First-principles data

ZnSiO3 (Pnc2) by DFT (r2SCAN) => mean atomic volume 8.7 Å³/atom [experimental value: ZnSiO3 (C2/c): volume 11.05 Å³/atom (diffraction)]
Ba4PbSn3O12 (Im-3m), Ge substituting for Sn, 1 in 6 by hybrid DFT (HSE06) => calculated energy gap between occupied and unoccupied states 1.301 eV
KLiO (Cmce) by HISS => calculated smallest valence-to-conduction band gap at the same k-point 4.824 eV
Hg2AsCl2 (C2/m), neutral mercury vacancy defect (next to 1 As and 1 Cl), 40-atom cell by hybrid DFT (HSE06) => calculated maximum gap around the Fermi energy 1.415 eV, calculated energy gap between occupied and unoccupied states 0.534 eV
eulytine (Bi4Si3O12), zinc at the bismuth position, 1 in 8 by DFT (r2SCAN) => a 10.27 Å, ⟨d⟩ from the doped site to its 3 NNs 1.923 Å, relative change in mean atomic volume -1.158 %
Ta5Ru6Cu(001) surface (Immm), 19.7 Å film by hybrid DFT (HSE06) => density of electronic states g(E) within roughly 0.2 eV on either side of the Fermi level 0.383 states/eV per atom
Ba5Ca (P4/mmm) by hybrid DFT (HSE06) => calculated band-gap energy 0.00 eV
Al4In2N5As (P1) by DFT-PBEsol => E_mix (ref. In6N5As and Al6N5As, both P31m) 19.78 meV per atom
Co4PtNi8 (C2/m) by SevenNet-0 (machine-learned potential) => lowest q = 0 optical phonon frequency ν_opt (minus sign if imaginary) 68.70 cm-1
TiCu4ZnAl2 (P4/mmm), neutral aluminum on the zinc site, 32-atom cell by r2SCAN+D3(BJ)-ATM => density of electronic states g(E) within roughly 0.4 eV on either side of the Fermi level 0.377 states/eV per atom
Li8SrCaBi4 (P2/m) by DFT (LDA) => formation energy from the elements -0.73 eV atom⁻¹
CuNi3Al6 (Amm2) by rev-vdW-DF2 => density of electronic states g(E) within roughly 0.4 eV on either side of the Fermi level 0.239 states/eV per atom
MgMn2P2O8F2 (P1) by EV93 => maximum local spin moment 3.730 μB
Na2CuF4 (P21/c), (010) surface, 4.6 Å film by DFT (r2SCAN) => magnetic moment 0.14 μB/atom
Ru3Co2Rh3 (Pmm2) by DFT (r2SCAN) => magnetic moment 0.60 μB/atom
TaNb2WS8 (Pmm2), oxygen at the sulfur position (next to 1 Nb and 2 Ta), 1 in 16 by SCAN+rVV10 (remark: doubtful: it includes the strain energy of another functional's geometry) => ΔE_sub -1.99 eV